DFT results

Crystal; Space group; System; Method; Remark; Result; experiment
In3GaSe4; Cm, No. 8; uniaxial [010] strain of +3.6%; PBE+D3(BJ); -; cell volume per atom 28.5 Å^3/atom; -
PtPdNi2Ge4; Pm; -; MACE-MPA-0 (machine-learned potential); -; ΔEf -0.36 eV/atom; -
NbPBr; P3m1, No. 156; -; PBE+D3(BJ); -; cell volume per atom 20.0 Å^3/atom; -
MnBi2Te4; R-3m, No. 166; uniaxial [11-20] strain of +4.5%; PET-OMat-S+D3(BJ) (machine-learned potential); not the ground state; cell volume per atom 31.0 Å^3/atom; unstrained MnBi2Te4 (R-3m): volume = 31.69 Å³/atom (diffraction)
Sc2GaN3; I4/mmm, No. 139; -; GW (G0W0@PBE); -; computed band gap Eg 1.49 eV; -
CsAu3PCl; P3m1, No. 156; -; PBEsol; doubtful: it includes the strain energy of another functional's geometry; ΔEf -0.31 eV/atom; -
AlGaN2; P3m1, No. 156; biaxially strained by -2% in the (11-20) plane; r2SCAN; -; "lattice parameter a 3.107 Å; c 4.991 Å; mass per unit volume 4.881 g/cm³; ⟨dNN⟩ 1.885 Å; minimum first-shell coordination distance d_min of Ga 1.913 Å; maximum first-shell bond length around gallium 1.938 Å"; -
NbAsO5 (niobyl arsenate); Cc, No. 9; -; PBE; -; "mass per unit volume 4.660 g/cm³; ⟨dNN⟩ 1.813 Å; lattice parameter a 12.64 Å; unit-cell parameter b 5.364 Å; c 5.443 Å; cell angle beta (conventional cell) 106.8 deg"; -
SnSi3; R-3m, No. 166; in the unit cell of GeSi3; PBEsol; -; "DOS near EF (about ±0.2 eV) 0.430 states/eV per atom; mean magnitude of the group velocity on the Fermi surface 9.226 10⁵ m/s"; -
Ga3PAs2; Cm; -; PBEsol; -; computed band gap Eg 0.51 eV; -
PbSrHfSnO6; Pmmm; at 9 GPa; SCAN; doubtful; harmonic mean of the directional hole effective masses 0.604 m_e; -
V2Ni; Fm-3m, No. 225; -; MEAM (force field); without LO-TO splitting; highest-frequency Γ mode without LO–TO splitting 299 cm⁻¹; -
W4S3Se5; P3m1; +1.5% uniaxial strain along [0001]; MACE-MPA-0+D3(BJ) (machine-learned potential); -; cell volume per atom 19.8 Å^3/atom; -
Ru3PtPdNi; Pmm2, No. 25; -; revPBE; -; DOS near EF (about ±0.2 eV) 1.527 states/eV per atom; -
Mo2Se3Te; P3m1, No. 156; biaxially strained by +0.8% in the (0001) plane; rev-vdW-DF2; -; computed band gap Eg 0.61 eV; Mo2Se3Te (alloy, P63/mmc): optical gap = 1.42 eV (1 layer, photoluminescence peak)
half-Heusler IrMnSb; F-43m; -; MACE-MPA-0 (machine-learned potential); -; cell volume per atom 19.0 Å^3/atom; -
Fe6CoPt; P4/mmm; -1.2% uniaxial strain along [110]; EAM (force field); -; "strain energy Es 0.675 meV atom⁻¹; longitudinal stress in uniaxial tension (+) or compression (−) -1.547 GPa"; -
MgO (magnesium monoxide); -; biaxially strained by +3% in the (111) plane; GW (G0W0@PBE); -; computed min. direct gap 6.406 eV; unstrained MgO (Fm-3m): band gap = 8.0 eV (probably optical gap)
ZrSiC2; P63mc; -; PBE; without LO-TO splitting; highest-frequency Γ mode without LO–TO splitting 807 cm⁻¹; -
Si3CGe2; P3m1, No. 156; biaxially strained by -1.5% in the (0001) plane; PBEsol; -; lattice strain Δd/d0 of the (0001) planes 0.694 %; -
layered LiCoO2; R-3m; -; PBEsol; -; cell volume per atom 7.9 Å^3/atom; volume = 8.04 Å³/atom (298 K, diffraction)
Y2Mn2O7; Fd-3m; no spin; r2SCAN; doubtful: it includes the strain energy of another functional's geometry; ΔE vs. FM start 2298 meV per Mn atom; -
MgCd2STe2; Imm2, No. 44; biaxially strained by +1% in the (100) plane; HSE06@PBE; -; computed band gap Eg 1.45 eV; -
MgCdTe2; P-4m2, No. 115; -; HSE06@PBE; -; computed min. direct gap 2.079 eV; -
Fe3CoB4; Pm, No. 6; uniaxial [001] strain of -2%; PBE; -; "maximum first-shell bond length around boron 1.816 Å; avg. transverse strain εT 0.655 %"; -
CrAu7; Fm-3m, No. 225; -; optB88-vdW; -; "DOS near EF (about ±0.2 eV) 0.311 states/eV per atom; spin polarization ratio near the Fermi energy -23.80 %; largest local spin magnetic moment μ_spin 3.790 Bohr magnetons"; -
ScGe2SbTe5; P3m1; -; rev-vdW-DF2; -; "lattice parameter a 4.214 Å; c 17.06 Å; mass per unit volume 6.013 g/cm³; ⟨dNN⟩ 2.932 Å"; -
Hg2SSe; Pmn2_1, No. 31; -; PBE; doubtful: it includes the strain energy of another functional's geometry; total-energy difference E − E(ordered Cm) -0.795 meV atom⁻¹; -
RuSbAs; Pmn2_1, No. 31; -; PBE; without LO-TO splitting; highest-frequency Γ mode without LO–TO splitting 272 cm⁻¹; -
Y2ScAlO6; Fm-3m, No. 225; -; PBEsol; -; harmonic mean of the directional hole effective masses 0.819 m_e; -
rock-salt strontium monotelluride; Fm-3m, No. 225; -; PBE+D3; without LO-TO splitting; highest-frequency Γ mode without LO–TO splitting 117 cm⁻¹; -
CsCl-type TiZn; -; -; MACE-MPA-0 (machine-learned potential); -; ΔEf -0.19 eV/atom; -